DFT results

1. GaP, (11-20) slab, about 8 Å thick: PBE+D3 valence band maximum below the vacuum level 5.5 eV
2. ordered GaSe0.5S0.5 in No. 156, two-dimensional crystal, 2 layers: HSE06 valence band maximum below the vacuum level 6.1 eV
3. ordered Mg0.75Zn0.25O(11-20) in No. 166, 7.5 Å film: PBEsol valence band maximum below the vacuum level 4.6 eV
4. 3R-MoS2, two-dimensional crystal, 3 layers: PBE+D3(BJ) (remark: doubtful) valence band maximum below the vacuum level 5.2 eV [lab value: MoS2 (2H monolayer, P63/mmc): ionisation energy 6.02 eV (monolayer, UPS)]
5. Ga3AsP2(100) in No. 36, 17.5 Å film: HSE06@PBE valence band maximum below the vacuum level 5.5 eV
6. hexagonal GaTe in P63/mmc, sheet, 2 layers: PBE+D3 valence band maximum below the vacuum level 4.9 eV [lab value: GaTe (C2/m): ionisation energy 4.95 eV]
7. Ca2CuO3(010) in No. 71, 7.6 Å film: r2SCAN valence band maximum below the vacuum level 4.2 eV
8. α-SnSe in Pnma, sheet, 4 layers: LDA valence band maximum below the vacuum level 4.6 eV [lab value: SnSe (orthorhombic (GeS-type, Pnma)): ionisation energy 4.92 eV ((100) face, XPS secondary cut-off)]
9. ordered Sn0.5Ge0.5S(010) in No. 8, 7.8 Å film: HSE06@PBE valence band maximum below the vacuum level 5.0 eV
10. 1T-SnSSe, two-dimensional crystal, 4 layers: LDA (remark: doubtful) valence band maximum below the vacuum level 6.8 eV
11. ordered Sc0.5Al0.5N(11-20) in No. 160, 11.5 Å film: PBE valence band maximum below the vacuum level 4.1 eV
12. Ca4P2O in I4/mmm, (100) surface, 8.9 Å film: PBE+D4 valence band maximum below the vacuum level 2.9 eV
13. CdI2-type HfSe2, two-dimensional crystal, 1 layer: PBE valence band maximum below the vacuum level 5.5 eV
14. Ta2O5 in Pmmn, (010) surface, 13.0 Å film: vdW-DF-C09 valence band maximum below the vacuum level 5.4 eV
15. HfThSi2O8(100) in No. 119, 6.9 Å film: HSE06 valence band maximum below the vacuum level 8.1 eV
16. BAs in No. 42, two-dimensional crystal, 2 layers: PBE (remark: doubtful: the cell's symmetry or starting geometry may have kept it from a lower structure) valence band maximum below the vacuum level 4.8 eV
17. WS2, two-dimensional crystal: r2SCAN valence band maximum below the vacuum level 5.9 eV
18. rock-salt KCl(001) in No. 225, 12.4 Å film: PBEsol valence band maximum below the vacuum level 6.2 eV [lab value: KCl (Fm-3m): ionisation energy 8.6 eV (slow-electron absorption)]
19. CdSb(001) in No. 61, 8.7 Å film: PBEsol valence band maximum below the vacuum level 4.5 eV
20. Si2N2O, (110) slab, about 9 Å thick, with As for the outermost N: PBE valence band maximum below the vacuum level 5.5 eV
21. ordered CdSe0.5Te0.5(11-20) in No. 160, 9.1 Å film: PBE valence band maximum below the vacuum level 5.5 eV
22. SnGeSi(11-20) in No. 156, 4.2 Å film, hydrogen-capped: optB86b-vdW valence band maximum below the vacuum level 5.0 eV
23. PtS2 in No. 164, two-dimensional crystal, 4 layers: PBE valence band maximum below the vacuum level 5.3 eV
24. ordered Hg0.2Mg0.8Te(100) in No. 82, 5.1 Å film: r2SCAN valence band maximum below the vacuum level 5.8 eV
25. SnPtS4 in No. 10, two-dimensional crystal, 1 layer: LDA valence band maximum below the vacuum level 6.2 eV
26. tetragonal BaZn2As2(101), 3.9 Å film: PBEsol valence band maximum below the vacuum level 4.0 eV
27. AuCu3OS in R3m, (11-20) surface, 13.1 Å film: PBE valence band maximum below the vacuum level 5.1 eV
28. Al2O3(0001) in No. 152, 11.0 Å film: LDA valence band maximum below the vacuum level 7.3 eV
29. ZrSnSe4, neutral Sn-site vacancy in a sheet, 36-atom cell: PW91 valence band maximum below the vacuum level 6.1 eV
30. CaCdCl4 in No. 12, two-dimensional crystal, 1 layer: HSE06@PBE valence band maximum below the vacuum level 9.0 eV
31. Li2ClF(110) in No. 123, 4.8 Å film: r2SCAN+D3(BJ) (remark: doubtful: the cells may differ in a second way, such as a distortion that only some of them made, so their differences needn't come from the stated change) valence band maximum below the vacuum level 8.1 eV
32. LiBr, (001) slab, about 14 Å thick: HSE06@PBE valence band maximum below the vacuum level 7.4 eV